monoclinic Mg4Zn2S4TeSe (Cm, No. 8) by r2SCAN -> ΔHf -1.30 eV atom⁻¹
rhombohedral Ba2NCl (R-3m, No. 166) by rSCAN -> ΔHf -1.59 eV atom⁻¹
orthorhombic SrCa2O3 (Immm, No. 71) by PBEsol -> ΔHf -2.77 eV atom⁻¹
tetragonal ZrNi6Al (P4/mmm, No. 123) by rSCAN (remark: doubtful: it includes the strain energy of another functional's geometry) -> ΔHf -0.43 eV atom⁻¹
orthorhombic LiAlSi2O6 (C222, No. 21) by LDA (remark: doubtful: it includes the strain energy of another functional's geometry) -> ΔHf -3.04 eV atom⁻¹ [expt.: LiAlSi2O6 (α-spodumene, C2/c): formation enthalpy -3046 kJ/mol (298 K)]
tetragonal RbKSn2Sb2 (P4mm, No. 99) by r2SCAN -> ΔHf -0.28 eV atom⁻¹
Ag2PbSiS2Se2 (Fmm2) by r2SCAN -> ΔHf -0.48 eV atom⁻¹
rhombohedral CsBiIn2Br6 (R3, No. 146) by WC -> ΔHf -1.13 eV atom⁻¹
cubic Pd6Ag2B (Fm-3m, No. 225) by optB86b-vdW -> ΔHf -0.17 eV atom⁻¹
tetragonal Sr2Au (I4/mcm, No. 140) by SCAN -> ΔHf -0.65 eV atom⁻¹
cubic Ba2RuH6 (Fm-3m, No. 225) by PET-OMat-S (machine-learned potential) -> ΔHf -0.56 eV atom⁻¹
monoclinic BSH (P2_1/m, No. 11) by r2SCAN+rVV10 (remark: doubtful: it includes the strain energy of another functional's geometry) -> ΔHf -0.30 eV atom⁻¹
tetragonal SrHfCuAs2 (I-4m2, No. 119) by r2SCAN+rVV10 -> ΔHf -0.87 eV atom⁻¹
tetragonal HfTaCu (P4/nmm, No. 129) by AM05 -> ΔHf -0.07 eV atom⁻¹
M-type yttrium tantalate by r2SCAN -> ΔHf -3.56 eV atom⁻¹ [expt.: formation enthalpy -2067 kJ/mol, or -3.571 eV/atom (powder, 298 K, oxide melt solution calorimetry)]
CsNa2LaCl6 (R3) by PET-OMat-S (machine-learned potential) -> ΔHf -2.26 eV atom⁻¹